formula	symmetry	system	functional	remark	result	measured
Ag2MnGaSe4	Aem2, orthorhombic	-	TM	-	density of states within about 0.4 eV of the Fermi level 0.363 states/eV per atom; spin polarisation near the Fermi level 60.13 %; largest spin moment on one atom 4.003 μB	-
Nb3Co3Ge2Si	P-62m, hexagonal	constrained to the Nb3Ru3Ge2Si lattice	mBEEF	-	magnetic moment 0.64 μB per atom	-
Co3CuAl6	P3m1, trigonal	-	LDA	-	density of states within about 0.2 eV of the Fermi level 0.621 states/eV per atom	-
LaFeO3	R-3c, rhombohedral	parallel spins	r²SCAN	doubtful	volume 12.2 Å³ per atom	LaFeO3 (Pnma): volume = 12.14 Å³/atom (275 K, diffraction)
MgCdRh8Zn4Si2	I4/mmm	-	WC	doubtful: it includes the strain energy of another functional's geometry	formation energy -0.56 eV per atom	-
NbVI6	P-31m	+1.5% uniaxial strain along [11-20]	r²SCAN	-	largest spin moment on one atom 2.457 μB	-
AgZn2GaSe4	Pm	-	SG4	-	volume 23.5 Å³ per atom	-
CaBr2	R-3m, rhombohedral	-	r²SCAN+rVV10	-	density 3.425 g/cm³; mean distance to the nearest neighbour 2.899 Å; lattice constant a 4.235 Å; lattice constant c 37.44 Å; mean distance from the Ca site to its 6 nearest neighbours 2.900 Å	CaBr2 (Pnnm): density = 3.35 g/cm³ (298 K)